Simulation summary

| compound | space group | case | lab value | method | remark | result |
|---|---|---|---|---|---|---|
| TaVMoRu | F-43m, No. 216 | - | - | HSE06 | - | atomic volume 14.8 Å^3/atom |
| Sc2GaSi2 | P4/mbm | - | - | r2SCAN | - | atomic volume 17.3 Å^3/atom |
| antifluorite Mg2Si | - | uniaxially strained by -3.6% along [001] | unstrained Mg2Si (antifluorite, Fm-3m): band gap = 0.77 eV (0 K) | PBEsol+D3(BJ) | - | theoretical band gap 0.00 eV |
| NaH2N | Pmmn | - | NaH2N (Fddd): highest zone-centre phonon = 3261 cm⁻¹ (powder, 295 K, Raman spectroscopy) | r²SCAN+D4 | without LO-TO splitting | highest phonon wavenumber at q = 0 (without LO–TO splitting) 3445 1/cm |